Formula; Symmetry; Case; Functional; Result; expt.
Bi₂CaMn; P4/nmm; -; PW91; "DOS near EF (about ±0.2 eV) 0.308 states/eV per atom; highest spin magnetic moment among all atomic sites 3.994 Bohr magnetons"; ordered moment = 3.68 μB (single crystal, for Mn, 50 K, single-crystal neutron diffraction)
O₆ReW; P4/mmm; -; r2SCAN+rVV10; DOS near EF (about ±0.2 eV) 0.168 states/eV per atom; -
Al₅C₃N; P6₃/mmc; -; PBEsol; me* 0.34 m_e; -
Cr5B3; I4/mcm; -3.6% uniaxial strain along [001]; PET-OMAD-S (machine-learned potential); average volume per atom 9 Å3/atom; unstrained Cr5B3 (I4/mcm): volume = 9.18 Å³/atom (diffraction)
clinocervantite (O₂Sb); -; under uniaxial strain of +0.8% in the [001] direction; PBEsol+D3(BJ); calculated VBM–CBM gap 2.0 eV; unstrained O2Sb (Pna21): band gap = 3.26 eV (powder, UV-vis absorption at room temperature)
Co₄MnP₄W₃; Pm; -; PBEsol; average volume per atom 12 Å3/atom; -
MoSeS; P-6m2; +1.5% biaxial strain in the (0001) plane; LDA; harmonic mean of the directional hole effective masses 0.726 m_e; -
HfO₉Pb₃Ti₂; P4/mmm; -; MACE-MPA-0 (machine-learned potential); E_f -2.5 eV/atom; -
ordered Ge₀.₇₅Si₀.₂₅; P4̄m2; under uniaxial strain of -1.5% in the [100] direction; PBE; average volume per atom 23 Å3/atom; -
CsCl-type MnNi; -; -; WC; E_f 0.0 eV/atom; -
Al₂GaInN₆Sc₂; C2; -; PBEsol; calculated VBM–CBM gap 1.7 eV; -
Au₂FeO₄Sc; C2/m; -; PBE0; highest spin magnetic moment among all atomic sites 4.205 Bohr magnetons; -